DFT results

tetragonal H2Ti
functional: DFT-PBEsol
bulk modulus K: 151 GPa
measured: bulk modulus = 142 GPa (powder, synchrotron X-ray diffraction to 90 GPa)

MgO3Si ilmenite, under an applied pressure of 9 GPa
functional: DFT-PBEsol
bulk modulus K: 242 GPa
measured: MgO3Si (akimotoite, R-3) at ambient pressure: bulk modulus = 210 GPa (isothermal, from P-V-T fit)

Ca4Se3O in Pm-3m
functional: PET-OMAD-S (machine-learned potential)
bulk modulus K: 56 GPa

CsCl-type RuTi
functional: PET-OMAD-S (machine-learned potential)
bulk modulus K: 206 GPa

rorisite (CaClF) in P4/nmm
functional: DFT-PBEsol
bulk modulus K: 59 GPa

tetragonal NbRu2Ti in P4/mmm
functional: DFT-PBEsol
bulk modulus K: 245 GPa

RhIrAl2 in P4/mmm
functional: MACE-MPA-0 (machine-learned potential)
bulk modulus K: 231 GPa

cubic Li2MgTl in Fm-3m
functional: DFT-PBEsol
bulk modulus K: 30 GPa

tetragonal Ag2AlCu in I-4m2
functional: EAM (force field)
bulk modulus K: 123 GPa

Na in Im-3m, at 8 GPa
functional: DFT-PBEsol
bulk modulus K: 33 GPa
measured: Na (Im-3m) at ambient pressure: bulk modulus = 6.42 GPa

MgSnP in P4/nmm
functional: DFT-PBEsol
bulk modulus K: 59 GPa

half-Heusler CoSnV
functional: PET-OMat-S (machine-learned potential)
bulk modulus K: 138 GPa